Simulation summary

We ran PET-OMAD-S (machine-learned potential) on YAgGa in P-6m2, no. 187 and found that its V/N is 20.4 Å³/atom.
We ran optB86b-vdW+U on La3CoSn in Pm-3m, no. 221 and found that its V/N is 29.1 Å³/atom.
When Y6P3Te2S in C2/m, no. 12 is calculated with DFT (r2SCAN), the V/N is 24.7 Å³/atom.
When ScCu4Cd in F-43m, no. 216 (-2.4% equibiaxial strain in (110)) is calculated with DFT (LDA), the V/N is 13.0 Å³/atom.
When SrSbAs2 in C2/m is calculated with vdW-DF2, the V/N is 31.7 Å³/atom.
We ran DFT (r2SCAN) on Hf2ZrTi3Al6 in C2/m, no. 12 and found that its V/N is 17.5 Å³/atom.
When Zr4PdHg in P4/mmm is calculated with optB88-vdW, the V/N is 21.3 Å³/atom.
When ordered Ga0.25Sc0.25In0.5N in Cm, no. 8 (+2% equibiaxial strain in (100)) is calculated with hybrid DFT (HSE06), the V/N is 11.8 Å³/atom.
When MgTl2Cl4 in C2/m, no. 12 is calculated with PET-OMat-S (machine-learned potential), the V/N is 28.5 Å³/atom.
When Ag2ZnSnS4 in I-42m, no. 121 is calculated with CAM-B3LYP, the V/N is 23.6 Å³/atom.
When Al2GaB2P5 in Cm, no. 8 is calculated with AM05, the V/N is 16.4 Å³/atom.
We ran SOGGA on Hf5Te in C2/m and found that its V/N is 21.3 Å³/atom.
When LaSc3S4 in Pm-3m, no. 221 is calculated with r²SCAN-L, the V/N is 20.0 Å³/atom.
We ran DFT (r2SCAN) on Ta2Ru in I4/mmm, no. 139 and found that its V/N is 16.5 Å³/atom.
We ran hybrid DFT (HSE06) on half-Heusler HfIrBi and found that its V/N is 21.8 Å³/atom.
When CaGeF6 in Fm-3m, no. 225 (P = 4 GPa) is calculated with DFT (r2SCAN), the V/N is 15.7 Å³/atom.
When YbAgRuSi2 in F222, no. 22 is calculated with r²SCAN-L, the V/N is 17.4 Å³/atom.
When Hf3Te2 in I4/mmm, no. 139 is calculated with vdW-DF2, the V/N is 27.9 Å³/atom.
We ran DFT (PBEsol) on MgZn2S3 in R3m, no. 160 and found that its V/N is 20.3 Å³/atom.
We ran PET-OMat-S (machine-learned potential) on Ba2CaWO6 in C2/m, no. 12 (-2% [001] uniaxial strain) and found that its V/N is 15.3 Å³/atom. As measured, unstrained Ba2CaWO6 (I4/m) has a volume of 14.81 Å³/atom (diffraction).
When Cs2AgAuTiS4 in C222, no. 21 (P = 0.5 GPa) is calculated with DFT (r2SCAN), the V/N is 27.4 Å³/atom.
We ran Stillinger-Weber (force field) on CdZn2S3 in I-4m2 (+2.25% biaxial strain in the (001) plane) and found that its V/N is 21.8 Å³/atom.
When Na2Ga2O2SSe in Pm, no. 6 (+1% equibiaxial strain in (001)) is calculated with DFT (r2SCAN), the V/N is 19.3 Å³/atom.
When NaIn2GaCl4 in P2/m, no. 10 is calculated with DFT (r2SCAN), the V/N is 28.4 Å³/atom.
When TaWNb2C4 in P3m1, no. 156 is calculated with DFT (r2SCAN), the V/N is 11.2 Å³/atom.
We ran DFT (PBEsol) on YNbSe4 in C2/c, no. 15 (+2% equibiaxial strain in (010)) and found that its V/N is 24.4 Å³/atom.
When Ru3ZnAl4 in Pmmm, no. 47 is calculated with DFT (r2SCAN), the V/N is 13.5 Å³/atom.
We ran PET-OMat-S+D3(BJ) (machine-learned potential) on Ba3HfZrTiO9 in P3m1, no. 156 and found that its V/N is 14.1 Å³/atom.
We ran DFT (r2SCAN) on BaVN3 in Cmcm (at 8 GPa) and found that its V/N is 14.5 Å³/atom.
When TaIrCoAl in P4mm, no. 99 is calculated with DFT (LDA), the V/N is 13.3 Å³/atom.
When SrLiN in I4mm is calculated with WC, the V/N is 15.7 Å³/atom.
When FeNiO3 in R-3, no. 148 is calculated with hybrid DFT (HSE06), the V/N is 9.7 Å³/atom.